{"compound": "AlFe3Rh2", "space_group": "P4/mmm, #123", "method": "DFT (r2SCAN)", "largest atomic magnetic moment [μB]": 3.18, "saturation magnetisation μ_0M_s [T]": 1.46, "Fermi-level spin polarization magnitude [%]": 46, "E(lowest non-FM order) − E(FM) [meV per magnetic atom]": 33}
{"compound": "wurtzite BrLi", "space_group": "P6_3mc, #186", "method": "hybrid DFT (HSE06)", "calculated smallest direct band-gap energy Eg,dir [eV]": 6.21, "lab value": "BrLi (NaCl structure, Fm-3m): band gap 7.6 eV"}
{"compound": "AuN4ScW2(10-14) slab", "space_group": "R-3m, #166", "method": "DFT (r2SCAN)", "specific surface energy [J m⁻²]": 1.85}
{"compound": "FeCr3N2", "space_group": "P4/nmm", "system": "(001) surface", "method": "DFT (r2SCAN)", "specific surface energy [J m⁻²]": 1.83}
{"compound": "NiO6Ta2", "space_group": "P4_2/mnm, #136", "method": "r2SCAN+U", "largest atomic magnetic moment [μB]": 1.71, "saturation magnetisation μ_0M_s [T]": 0.00, "E(lowest non-FM order) − E(FM) [meV per magnetic atom]": -4, "lab value": "ordered moment 1.6 μB (for Ni, 1.5 K, neutron powder diffraction)"}
{"compound": "Y3Al4Si5", "space_group": "R-3m", "system": "elements: metals", "method": "DFT (r2SCAN)", "formation energy E_f of the most favorable swap defect between two different elements [eV]": 1.55}
{"compound": "Nb4V3C6", "space_group": "R3", "method": "DFT (r2SCAN)", "formation energy from the elements [eV atom⁻¹]": -0.62}
{"compound": "C3In2N6", "space_group": "R-3c, #167", "method": "r2SCAN+rVV10", "shear modulus G [GPa]": 29, "E [GPa]": 77}